Calculated properties

formula; space group; case; theory; remark; highest phonon wavenumber at q = 0 (without LO–TO splitting) [cm-1]; observed
Hf2ZnAl; Pmmm; -; HSE06; without LO-TO splitting; 280; -
LaGaO; P4/nmm; -; PBEsol; without LO-TO splitting; 456; -
Y4Cu4Se3STe4; Pm; -; PBEsol; without LO-TO splitting; 265; -
GaAl6BN8; P3m1; -; PBEsol; without LO-TO splitting; 1123; -
C5H5ClIAs; P21/m; at 1 GPa; HSE06+D3(BJ); without LO-TO splitting; 3226; -
Ru4Ir5; I4/mmm; -; PBEsol; without LO-TO splitting; 243; -
Ga8B4AsPSb10; Cm; -; PET-OMAD-S (machine-learned potential); without LO-TO splitting; 561; -
Ba6Bi3S2; I4/mmm; -; PBEsol; without LO-TO splitting; 228; -
AuCd2InS4; I-42m; -; r²SCAN; without LO-TO splitting; 309; -
TiCoPtAl; P4222; -; MACE-MPA-0 (machine-learned potential); without LO-TO splitting; 347; -
Hf2Ti2BiSb; I4mm; -; PBEsol; without LO-TO splitting; 301; -
Be4ZnSe5; I-4m2; -; GFN1-xTB (tight binding); without LO-TO splitting; 594; -
EuLiTeF; P4/nmm; -; SevenNet-l3i5 (machine-learned potential); without LO-TO splitting; 331; -
Sr2AgBi; Fm-3m; -; PBEsol; without LO-TO splitting; 114; -
BaZrSnO5; C2/c; -; rigid-ion Morse (force field); without LO-TO splitting; 891; -
C12H16NiO2S8; P-1; at 2 GPa; r²SCAN+D3(BJ); without LO-TO splitting; 3143; -
MgNi2Al; P4/mmm; -; MACE-MPA-0 (machine-learned potential); without LO-TO splitting; 301; -
Al3In3P2Bi3Sb; Pmm2; -; PET-OMAD-S (machine-learned potential); without LO-TO splitting; 345; -
Ta3Au2; I4/mmm; -; EAM (force field); "doubtful: it relaxed to a cell whose proportions differ from the given one's by over 8%; without LO-TO splitting"; 139; -
Ni5Cu2; Immm; -; PET-OMat-S (machine-learned potential); without LO-TO splitting; 276; -
Zn5S2Se2Te; C2/m; -; PBEsol; without LO-TO splitting; 262; -
SrBa2As2; P-3m1; -; SevenNet-0 (machine-learned potential); without LO-TO splitting; 113; -
HfZr2NbS8; I4/mmm; -; MACE-MPA-0 (machine-learned potential); without LO-TO splitting; 281; -
AgAl2S4; P-42m; -; LDA; without LO-TO splitting; 461; -
Au3PS4; P-43m; -; PET-OMAD-S (machine-learned potential); without LO-TO splitting; 425; -
Cu6SnGe; P4/mmm; -; PET-OMat-S (machine-learned potential); without LO-TO splitting; 200; -
CO2 (carbon dioxide); P42/mnm; at 2 GPa; SevenNet-l3i5+D3(BJ) (machine-learned potential); without LO-TO splitting; 2317; CO2 (alpha-CO2 (cubic), Pa-3): highest zone-centre phonon 2344 cm⁻¹ (film, 65 K, infrared transmission spectroscopy)
Sn5SeTe4; R-3m; -; MACE-MPA-0 (machine-learned potential); without LO-TO splitting; 135; -
Sc2FeGaC; P4/mmm; -; PET-OMat-S (machine-learned potential); without LO-TO splitting; 800; -
C26H28N4O2; P21/c; at 1 GPa; HSE06+D3(BJ); without LO-TO splitting; 3289; -
Cs2AgSiBr5Cl; I4mm; -; HSE06; "doubtful: this method may have relaxed the cell to another structure than the given one; without LO-TO splitting"; 328; -
C3S8; P-1; at 1.5 GPa; PET-OMat-S+D3(BJ) (machine-learned potential); without LO-TO splitting; 1386; -